First-principles data

## Sc$_3$Ni$_2$Al$_4$ (Cmcm, No. 63)
DFT (r2SCAN) results
remark: the magnetic order is undecided
maximum atomic magnetic moment μ$_{max}$: 0.11 Bohr magnetons
magnetisation μ$_{0M}$: 0.02 T
modulus of the electron spin polarization P(E$_F$): 14 %
energy gain of the FM state over the most stable alternative spin configuration: 2 meV per magnetic atom

## CaMgS$_2$ (R$\bar{3}$m, No. 166)
PBEsol ΔSCF, scaled to measurement results
estimated energy of the first Ce³⁺ 4f–5d absorption band: 2.78 eV

## popovite (Cu$_5$O$_2$(AsO$_4$)$_2$)
r2SCAN+U results
ΔE$_f$: -1.08 eV per atom

## Li3Zn2SbO6 (C2/m), (110) surface
DFT (r2SCAN) results
surface formation energy: 0.98 J/m²

## GdGa$_2$ (P6/mmm, No. 191)
DFT (r2SCAN) results
maximum atomic magnetic moment μ$_{max}$: 7.17 Bohr magnetons
magnetisation μ$_{0M}$: 0.00 T
modulus of the electron spin polarization P(E$_F$): 0.00 %
energy gain of the FM state over the most stable alternative spin configuration: -9 meV per magnetic atom

## HfCoGe2 (Pbam)
DFT (r2SCAN) results
cell volume per atom: 15.1 Å^3/atom

## BaBiO(BO$_3$) (Pnma, No. 62), (100) surface
r2SCAN+rVV10 results
surface formation energy: 0.61 J/m²

## Rb$_2$Pt(CN)$_4$ (Imma, No. 74)
r2SCAN+rVV10 results
theoretical band gap E$_g$: 2.34 eV

## HfZr$_2$C$_2$ (C2/c, No. 15), interstitial fluorine (F$_\text{i}$)
DFT (r2SCAN) results
binding energy for single-F insertion: 4.64 eV
volume change on inserting one F atom: 1.3 Å³
change in total magnetization of the cell upon insertion of one F atom: 0.00 Bohr magnetons

## Gd$_{15}$Cu$_{16}$SbO$_{48}$(110) slab (Cm, No. 8)
DFT (r2SCAN) results
remark: may be polar
surface formation energy: 1.35 J/m²

## Zr$_3$AsTe$_3$ (P2$_1$/m, No. 11)
r2SCAN+rVV10 results
ΔE$_f$: -1.14 eV per atom

## K2Sn(SO4)2 (R-3m)
hybrid DFT (HSE06) results
theoretical minimum direct band gap: 5.43 eV
theoretical E$_g$ (with SOC): 5.17 eV

## Ba6La2Fe4O15 (Cc), interstitial H
DFT (r2SCAN) results
binding energy for single-H insertion: -0.66 eV
volume change on inserting one H atom: 3.2 Å³
change in total magnetization of the cell upon insertion of one H atom: -1 Bohr magnetons

## Hf$_2$CN (R$\bar{3}$m, No. 166), interstitial helium (He$_\text{i}$)
DFT (r2SCAN) results
binding energy for single-He insertion: -4.20 eV
volume change on inserting one He atom: 5.4 Å³
change in total magnetization of the cell upon insertion of one He atom: 0.00 Bohr magnetons

## PbTcO$_3$ (Imma, No. 74)
DFT (r2SCAN) results
theoretical density: 9.29 g/cm³
energy above the convex hull of competing phases: 11 meV/atom
cohesion energy: 5.01 eV per atom

## Ba$_8$La$_{15}$WO$_{32}$ (R$\bar{3}$m, No. 166)
hybrid DFT (HSE06) results
remark: the magnetic order is undecided
maximum atomic magnetic moment μ$_{max}$: 1.48 Bohr magnetons
magnetisation μ$_{0M}$: 0.03 T

## HfZrO(302) slab (P2$_1$/c, No. 14)
DFT (r2SCAN) results
electron work function: 3.18 eV

## CaLaMgTaO6 (Pc)
the study of doping limits (r2SCAN+rVV10, against HSE06's band edges) results
n-type pinning energy below the CBM: 1.18 eV
p-type pinning energy relative to the VBM: 2.22 eV

## Ni$_3$IrSi$_8$(111) slab (Pm$\bar{3}$m, No. 221)
RPBE results
DFT-RPBE adsorption energy E$_{ads}$ of H: 0.01 eV

## Mn$_2$Co$_{21}$B$_6$(111) slab (Fm$\bar{3}$m, No. 225)
DFT (r2SCAN) results
molecular H$_2$ adsorption energy (DFT, r2SCAN): -0.07 eV

## α-Bi
rev-vdW-DF2 results
cell volume per atom: 35.9 Å^3/atom
measured: volume 35.39 Å³/atom (diffraction)

## GdSn$_3$ (Pm$\bar{3}$m, No. 221)
DFT (r2SCAN) results
elastic shear modulus: 22 GPa
E-modulus: 60 GPa

## TlCu(SO$_4$)(OH) (P2$_1$/m, No. 11)
r2SCAN+U+rVV10 results
energy barrier for interlayer sliding: 13.32 meV/Å²
interlayer slip barrier (harder-to-shear interface if there are two): 13.32 meV/Å²

## Cd$_8$Zn$_{23}$MnTe$_{32}$ (P$\bar{4}$2m, No. 111)
r2SCAN+rVV10 results
elastic shear modulus: 21 GPa
E-modulus: 54 GPa

## Sc$_5$S$_6$(10$\bar{1}$) slab (C2/m, No. 12)
r2SCAN+rVV10 results
surface formation energy: 0.78 J/m²

## Ni8InB15O32 (P1)
r2SCAN+U results
bulk modulus B$_0$: 193 GPa

## Ca$_4$Mg$_3$(02$\bar{2}$1) slab (R$\bar{3}$, No. 148)
DFT (r2SCAN) results
surface formation energy: 0.62 J/m²

## ScSn$_7$O$_{16}$ (Immm, No. 71)
r2SCANh results
ΔE$_f$: -1.96 eV per atom

## Na3BN2 (P21/c)
hybrid DFT (HSE06) results
theoretical minimum direct band gap: 3.08 eV

## TaN (P$\bar{6}$2m, No. 189)
DFT-PBEsol results
elastic shear modulus: 197 GPa
E-modulus: 493 GPa
measured: Young's modulus 575.65 GPa (ε, 293 K)

## ordered Ba$_{0.25}$Sr$_{0.75}$TiO$_3$ (Amm2, No. 38)
hybrid DFT (HSE06) results
cell volume per atom: 12.1 Å^3/atom

## Sc$_5$HfC$_4$(100) slab (C2/m, No. 12)
the study of adsorption in BEEF-vdW (on RPBE's structures) results
σ$_{BEEF}$-vdW(ΔE$_{ads}$(O)): 0.56 eV